At the GGA-PBEsol level, a sheet of Mg3CuCl8 (-0.8% biaxial strain in its plane) shows a vacuum work function of 7.06 eV.
At the r²SCAN level, Na2Cu2TeO6 [C2/m, #12] shows a maximum site-projected spin moment of 0.650 μB.
According to GGA-PBEsol, A15 V3Ga [Pm-3n] (+1.12% shear strain between [110] and [001]) has an electronic density of states near the Fermi level (within about 0.2 eV) of 1.817 states/eV per atom, an elastic strain energy of 0.097 meV/atom and a σ_shear of 0.216 GPa.
At the GW (G₀W₀@PBE) level, cubic SrSnO3 [Pm-3m, #221] shows a calculated bandgap energy of 3.06 eV. When SrSnO3 (Pnma) is measured, the band gap is 4.1 eV.
According to MACE-MPA-0 (machine-learned potential), ordered Mg0.5Zn0.5O [Cm, #8] has an E_form of -2.17 eV atom⁻¹.
At the PBE+D3(BJ) level, Bi2Sb2P3I3 [Cm, #8] ((001)-plane biaxial strain: +1%, cell clamped out of plane) shows a mean nearest-neighbour (NN) spacing of 2.720 angstrom, a minimum first-shell distance around Bi of 2.653 angstrom and a longest Bi bond length in the first coordination shell of 2.674 angstrom.
According to MACE-MPA-0 (machine-learned potential), Sr2PbNbO6 [P4mm] (remark: without LO-TO splitting) has a highest Γ-point phonon frequency of 759 1/cm.
At the GGA-PBEsol level, RuCo2NiSi8 [R3m, #160] shows an electronic density of states near the Fermi level (within about 0.4 eV) of 0.323 states/eV per atom.
At the GGA-PBEsol level, ordered Ga0.5Al0.5P [Cm, #8] shows a mean atomic volume of 20.3 Å^3/atom.
According to rev-vdW-DF2, W3MoSSe7 [P3m1] (+1% biaxial strain in the (0001) plane) has a calculated bandgap energy of 0.74 eV.
According to GGA-PBE, ordered PbHf0.5Ti0.5O3 [P4/mmm, #123] (relaxed from P4/mmm) has a mean atomic volume of 13.5 Å^3/atom.
According to PET-MAD-S 1.6 (machine-learned potential), anti-CdCl2-type Cs2O [R-3m] (-1.2% biaxial strain in the (0001) plane) (remark: doubtful: it relaxed to a cell whose proportions differ from the given one's by over 8%) has a mean atomic volume of 32.7 Å^3/atom. Measurements on unstrained Cs2O (R-3m) find a volume of 33.10 Å³/atom (diffraction).
At the PET-MAD-S 1.6 (machine-learned potential) level, Cs2FCl [R-3m] shows a bulk modulus of 19 GPa.
According to GGA-PBE, Ni2In-type MnCoGe has an electronic density of states near the Fermi level (within about 0.2 eV) of 0.767 states/eV per atom, a spin polarization near the Fermi level of -10.62 % and a maximum site-projected spin moment of 2.713 μB. Experimentally, MnCoGe (P63/mmc) has an ordered moment of 2.4 μB (hexagonal Ni2In-type, for Mn, NMR).
At the DFT-LDA level, CoNi3Si8 [R-3m, #166] ([1-100], [11-20] shear strain component = +1.12%) shows an electronic density of states near the Fermi level (within about 0.4 eV) of 0.205 states/eV per atom, an elastic strain energy of 0.413 meV/atom and a σ_shear of 0.970 GPa.
According to r²SCAN, SrCo2Cr2O8 [R-3, #148] has a net spin moment of 0.00 μB/atom.